Simulation summary

When SmSI-type HfNCl is calculated with PBE+D3(BJ), the lattice constant a is 3.564 Å, the c-axis lattice parameter is 27.56 Å, the crystal density is 7.490 g/cc, the average distance from each atom to its closest neighbor is 2.315 Å, the minimum first-shell coordination distance d_min of Cl is 2.734 Å and the longest center-to-vertex distance in the Cl coordination polyhedron is 3.045 Å. As measured, HfNCl (R-3m) has a = 3.58, c = 27.71 Å (beta (SmSI-type), hexagonal setting, powder XRD).